Calculated properties

Task: estimate the MACE-MPA-0 (machine-learned potential) result for Mg4CoIr3Sn4 in I-42m.
Answer: atomic volume 19.4 Å³/atom

Q: What does DFT-LDA give for Si3Ge2C in Cmc21?
A: The atomic volume is 16.5 Å³/atom.

Q: What does r2SCAN+rVV10 give for CsAlCl4 in Pnma?
A: The atomic volume is 31.1 Å³/atom.
Measurements on it find a volume of 32.35 Å³/atom (diffraction).

Q: What does PET-MAD-S 1.6 (machine-learned potential) give for Ca2Au2Zn in P4/mbm?
A: The atomic volume is 23.4 Å³/atom.

Q: What does DFT (PBEsol) give for Cs3TlGa2O6 in C2/m?
A: The atomic volume is 15.6 Å³/atom.

Task: estimate the DFT (PBEsol) result for BaAl2Sn2 in I4/mmm.
Answer: atomic volume 26.9 Å³/atom

Task: estimate the DFT (PBEsol) result for Cu2InAlSe4 in I-42m.
Answer: atomic volume 22.7 Å³/atom

Q: What does r2SCAN meta-GGA give for Cu3Au-type TiIr3?
A: The atomic volume is 14.3 Å³/atom.
Experimentally, it has a volume of 14.21 Å³/atom (diffraction).

Task: estimate the MS-B86bl result for Hf3TiNi2Si4 in Amm2.
Answer: atomic volume 15.1 Å³/atom

Task: estimate the r2SCAN meta-GGA result for Ca2RuZn6 in P-3m1.
Answer: atomic volume 17.9 Å³/atom

Q: What does DFT (PBEsol) give for AgAu5In4Sb4 in P-1?
A: The atomic volume is 23.5 Å³/atom.

Q: What does r2SCAN meta-GGA give for VSn2 in P6222?
A: The atomic volume is 19.7 Å³/atom.
Measurements on VSn2 (Fddd) find a volume of 20.24 Å³/atom (diffraction).